Computed values

compound; symmetry; case; method; remark; result; observed
CuAlTe2; Ama2; -; HSE06 hybrid DFT; -; formation energy -0.47 eV/atom; -
triclinic C9H9NO2; P-1, no. 2; +2.4% biaxial strain parallel to (001); r²SCAN+D3(BJ); -; volume 9.0 Å³/atom; unstrained C9H9NO2 (P-1): volume = 9.20 Å³/atom (150 K, diffraction)
rhombohedral NbFeBiSrO6; R3, no. 146; -; rSCAN; -; magnetic moment 0.40 μB/atom; -
tetragonal AuLi5Y4La2; I4/mmm, no. 139; -; r2SCAN meta-GGA; -; "density 4.572 g/cm³; mean distance to the nearest neighbour 3.205 Å; lattice constant a 5.168 Å; lattice constant c 23.52 Å; mean distance from the Au site to its 8 nearest neighbours 3.123 Å"; -
Ti2W5; C2/m; +1.6% uniaxial strain along [010]; PET-OMat-S (machine-learned potential); -; volume 16.3 Å³/atom; -
triclinic MoTaTi2C3; P-1, no. 2; P-1 ordering, 60% unlike pairs; PET-MAD-S 1.6 (machine-learned potential); -; volume 11.8 Å³/atom; -
orthorhombic IrGe; Pnma, no. 62; -; HSE06 hybrid DFT; -; elastic Debye temperature 273.9 K; Debye temperature = 158 K (orthorhombic MnP-type, ceramic, calorimetric, low-temperature specific heat fit below 6 K)
Ti3GaC; Pm-3m; -; MS-B86bl; -; volume 14.4 Å³/atom; -
MgZn5O6; C222; +0.8% biaxial strain in the (010) plane; r2SCAN meta-GGA; -; "hole mass (harmonic mean over directions) 0.694 m_e; energy relative to the unstrained cell 0.463 meV/atom; mean in-plane stress, positive in tension 0.789 GPa"; -
tetragonal Pb2Fe5Ge; I4/mmm, no. 139; -; DFT (PBEsol); -; "density 11.12 g/cm³; mean distance to the nearest neighbour 2.653 Å; lattice constant a 5.956 Å; lattice constant c 6.454 Å; mean distance from the Pb site to its 8 nearest neighbours 2.653 Å"; -
Ca2CrSbO6; C2/m; -; DFT (PBEsol); -; calculated band gap 0.79 eV; -
trigonal Cu2Au3; P-3m1, no. 164; under uniaxial strain of +3.6% in the [11-20] direction, other dimensions fixed; DFT (PBEsol); -; "density of states within about 0.2 eV of the Fermi level 0.335 states/eV per atom; uniaxial stress, positive in tension 6.037 GPa"; -
rhombohedral OsLiBr6; R-3m, no. 166; under 1 GPa; r2SCAN meta-GGA; -; magnetic moment 0.38 μB/atom; -
rhombohedral MoLi3O3Cl3; R3, no. 146; -; HSE06 hybrid DFT; -; formation energy -1.81 eV/atom; -
AuAsSe; P21/m; -; SCAN; -; density of states within about 0.2 eV of the Fermi level 0.418 states/eV per atom; -
monoclinic SbAs5S3Se6; Cm, no. 8; under uniaxial strain of +3% in the [100] direction, other dimensions fixed; rev-vdW-DF2; doubtful: the gap is so narrow that the bands may be inverted; hole mass (harmonic mean over directions) 0.267 m_e; -
monoclinic HfAg2Rb2Te4; C2/m, no. 12; +2% (001) biaxial strain, out-of-plane dimension fixed; r2SCAN meta-GGA; -; "mean distance to the nearest neighbour 3.062 Å; shortest distance from Hf to its first shell of neighbours 2.937 Å; longest distance from Hf to its first shell of neighbours 2.984 Å"; -
monoclinic C5H8N4O4; Cc, no. 9; under 2 GPa; DSH; -; calculated band gap 7.09 eV; -
trigonal Zn4Hg3CdTe8; P3m1, no. 156; -; Stillinger-Weber (force field); -; "shear modulus (Hill average) 18.07 GPa; Young's modulus (Hill average) 48.19 GPa; elastic constant C11 78.88 GPa; elastic constant C12 38.19 GPa; elastic constant C13 32.41 GPa; elastic constant C33 71.57 GPa"; -
tetragonal InRh2YGe; P4/nmm, no. 129; -; SevenNet-0 (machine-learned potential); -; "elastic constant C44 3.58 GPa; Poisson's ratio (Hill average) 0.458"; -
TmAgSe2; P-421m; -; HSE06 hybrid DFT; doubtful; calculated band gap 1.33 eV; -
vacancy-ordered double perovskite Rb2SeBr6; -; under 8 GPa; HSE06 hybrid DFT; -; "lattice constant a 9.766 Å; density 5.200 g/cm³; mean distance to the nearest neighbour 2.706 Å; shortest distance from Rb to its first shell of neighbours 3.453 Å; longest distance from Rb to its first shell of neighbours 3.453 Å; change in volume -25.14 %"; -
Al2Ti2O7; C2/c; +2.25% uniaxial strain along [001]; rigid-ion Morse (force field); -; volume 12.1 Å³/atom; -
monoclinic AgSeO2F; P21/m, no. 11; -; r2SCAN meta-GGA; -; electron effective mass 1.17 m_e; -